Calculated properties

DFT (r2SCAN) gives ScNi intermetallic (Cmcm) a density of 5.28 g/cm³, a cohesive energy of 4.78 eV/atom and a states at Fermi level of 0.72 per eV per atom. vdW-DF-cx gives the strontium tin arsenide SrSn2As2 (R-3m) an energy of formation of -0.58 eV/atom. DFT (r2SCAN) predicts that Mg2RhH6 (Fm-3m) has a volume of 7.9 Å³/atom. DFT (r2SCAN) predicts that the thallium lead selenide Tl3PbSe4 (Pm-3m) has an energy of formation of -0.41 eV/atom. DFT-PBEsol gives LaAcI2 (P-3m1) a phonon-limited resistivity at 300 K of 25.2 μΩ cm. r²SCAN+U predicts that trirutile CrZnLiF6 (P42nm) (remark: the magnetic order is undecided) has a net moment of 0.33 μB/atom. DFT-PBEsol predicts that the hafnium indium boride Hf3InB (Pm-3m) has an energy of formation of -0.39 eV/atom. r²SCAN+rVV10 predicts that Zr2SiAsSe2 (P-4m2) has a volume of 19.0 Å³/atom. r²SCAN+rVV10 gives glaserite-type K3NaSe2O8 a volume of 15.3 Å³/atom. As measured, it has a volume of 16.29 Å³/atom (diffraction). time-dependent LDA gives Mo3Rh (Pm-3n) a main peak of electron energy loss by TDDFT of 25.3 eV. r²SCAN+rVV10 predicts that the potassium aluminum arsenide KAlAs2 (Fmmm) has a net moment of 0.00 μB/atom. r²SCAN+D4 gives BiThO6I (Pca21) a density of 8.35 g/cm³ and an energy above competing phases of 6 meV/atom. phonons alone in PBEsol, at 300 K predicts that CoPtBe2 intermetallic (Fm-3m) has a mean free path of electrons at 300 K of 30.9 nm. anisotropic Eliashberg theory in PBEsol gives YMgPb intermetallic (I4/mmm) a superconducting temperature by anisotropic Eliashberg theory of 0.0 K. DFT (r2SCAN) gives the potassium gold molybdenum oxide KAuMoO4 (C2/c) an electronic permittivity of 3.47. r²SCAN, from the optical spectrum predicts that Cu15Si4-type Li15Ge4 has a plasma energy of the free electrons of 1.69 eV.